Formula; Space group; Case; Theory; Remark; Result; measured
Sr₂CrNbO₆; C2/m; -; r2SCAN+rVV10; not the ground state; largest spin moment on one atom 2.486 μB; -
CuSiO3; Pmma; -; TASK; not the ground state; largest spin moment on one atom 0.690 μB; -
InGaAlVAs4; Pm; -; DFT-HSE06; -; largest spin moment on one atom 1.976 μB; -
CdMnTe₂; Pmm2; at the lattice parameters of CdZnTe₂; HISS; -; largest spin moment on one atom 4.679 μB; -
SrMnF₆; R3̄m; -; LDA+U; -; largest spin moment on one atom 2.869 μB; -
KOsF₆; R3̄; -; r2SCANh; -; largest spin moment on one atom 1.707 μB; -
MnSe; I4̄m2; -; r2SCAN+SOC; -; "largest spin moment on one atom 4.370 μB; largest orbital moment on one atom, in size 0.008 μB"; -
FeTaO₄; I4̄m2; (001) plane strained biaxially by -1.2%; DFT-r2SCAN; doubtful: the result may have an error that comes from the set-up or the analysis; largest spin moment on one atom 3.936 μB; unstrained FeTaO4 (P42/mnm): ordered moment 2.96 μB (for Fe, 77 K)
α-Cr₂O₃; -; -; LC-ωPBE; not the ground state; largest spin moment on one atom 2.615 μB; ordered moment 2.8 μB (corundum, for Cr, neutron diffraction)
RbCrS₂; R3m; -; optB86b-vdW+U; -; largest spin moment on one atom 3.241 μB; -
CoSnO₃; R3̄; -; r2SCAN+rVV10; -; largest spin moment on one atom 2.632 μB; -
TiAlO₃; R3̄; -; DFT-HSE06; -; largest spin moment on one atom 0.858 μB; -
LiNi₂IO₆; R3; -; DFT-r2SCAN; -; largest spin moment on one atom 1.649 μB; -
Ag₂CrInO₄; C2/m; -; TM; not the ground state; largest spin moment on one atom 2.789 μB; -
La6IrO12; R-3; +0.8% uniaxial strain along [0001]; DFT-HSE06; -; "largest spin moment on one atom 1.493 μB; energy relative to the unstrained cell 0.476 meV/atom; uniaxial stress, positive in tension 1.188 GPa"; -
CaRuO₄; I4₁/a; +1% biaxial strain parallel to (001), zero out-of-plane strain; r2SCAN+rVV10; -; "largest spin moment on one atom 0.905 μB; energy relative to the unstrained cell 1.767 meV/atom; mean in-plane stress, positive in tension 2.175 GPa"; -
Ba₂MnTeO₆; Fm3̄m; (001) plane strained biaxially by -1.5%; DFT-r2SCAN; not the ground state; "largest spin moment on one atom 4.308 μB; energy relative to the unstrained cell 4.106 meV/atom; mean in-plane stress, positive in tension -3.268 GPa"; unstrained Ba2MnTeO6 (Fm-3m): ordered moment 4.34 μB (for Mn, 2.1 K, neutron powder diffraction)
Fr₂MoCuI₆; Fm3̄m; external pressure of 0.5 GPa; DFT-r2SCAN; not the ground state; largest spin moment on one atom 2.588 μB; -
Ti₂Cu₃Ga; P4/mmm; at the lattice parameters of Ti₂Ru₃Ga; r2SCAN+SOC; -; "largest spin moment on one atom 0.596 μB; largest orbital moment on one atom, in size 0.005 μB"; -
SrMn2Sb2; P-3m1; +2% biaxial strain in the (0001) plane, other dimensions held; DFT-HSE06; "not the ground state; doubtful: it relaxed to a cell whose proportions differ from the given one's by over 8%"; "largest spin moment on one atom 4.721 μB; energy relative to the unstrained cell 7.971 meV/atom; mean in-plane stress, positive in tension 2.058 GPa"; -
YCrO3; R-3c; -; SCAN+rVV10; not the ground state; largest spin moment on one atom 2.774 μB; YCrO3 (orthorhombic perovskite, Pnma): ordered moment 3 μB (for Cr, neutron diffraction)
CdI2-type VI2; P-3m1; -; DD-RSH-CAM; -; largest spin moment on one atom 2.853 μB; -
TiPdTe₄; P3̄m1; at the lattice parameters of PtPdTe₄; DFT-HSE06; -; largest spin moment on one atom 0.498 μB; -
MnTiF₆; R3̄; -; DFT-HSE06; -; largest spin moment on one atom 4.475 μB; -